Calculated properties

[HISS] Pd₂Si (P4/nmm): volume = 14 Å³/atom [observed: Pd2Si (P-62m): volume = 13.94 Å³/atom (diffraction)]
[BLYP] La2AgSi (Fm-3m): frequency of the lowest Γ-point optical mode (negative values denote imaginary frequencies) = 66.74 cm⁻¹
[PET-OMAD-S+D3(BJ) (machine-learned potential)] ZrIn₃Sc₃Se₈ (R-3m): GH = 29.98 GPa, modulus of elasticity (Hill average) = 72.06 GPa, single-crystal elastic constant C11 = 84.78 GPa, single-crystal elastic constant C12 = 18.24 GPa, single-crystal elastic constant C13 = 21.68 GPa, single-crystal elastic constant C33 = 70.50 GPa
[r2SCAN meta-GGA] Zr₄N₂AsSb (P-6m2): D_calc = 7.348 g/cm3, average nearest-neighbor distance = 2.454 Å, unit-cell parameter a = 3.470 Å, c-axis length = 12.78 Å, average Zr-site bond length (3 nearest neighbors) = 2.324 Å
[DFT (PBEsol)] Al₂InZr (P4/mmm): single-crystal elastic constant C33 = 168.8 GPa, single-crystal elastic constant C44 = 54.78 GPa, Drude plasma energy ħω_p averaged over directions = 6.385 eV, in-plane Drude plasma frequency = 6.292 eV, intraband plasma frequency ωp (E ∥ c) = 6.567 eV, product of resistivity and electron mean free path, averaged over directions = 9.651 10⁻¹⁶ Ω m²
[PET-MAD-S 1.6 (machine-learned potential)] CdCaSr (P4/nmm): bulk modulus B = 21 GPa
[DFT-LDA] NbTaLu₂Se₈ (P2) (remark: doubtful: it includes the strain energy of another functional's geometry): formation energy per atom = -1.0 eV/atom
[TPSSh] VCu₃O₃Te (R3m): calculated Eg = 2.1 eV
[r2SCAN meta-GGA] ZnSrO₂ (R-3m), under 12 GPa (remark: without LO-TO splitting): highest optical phonon frequency at Γ = 843 cm⁻¹
[DFT-LDA] cubic double perovskite TaScBa₂O₆: formation energy per atom = -3.6 eV/atom
[HSE06 hybrid DFT] AlGa₂InSb₂As₂ (Cm) (remark: without LO-TO splitting): highest optical phonon frequency at Γ = 339 cm⁻¹
[HSE06 hybrid DFT] Zn₂PdNiAs₂ (P-4m2): frequency of the lowest Γ-point optical mode (negative values denote imaginary frequencies) = 70.56 cm⁻¹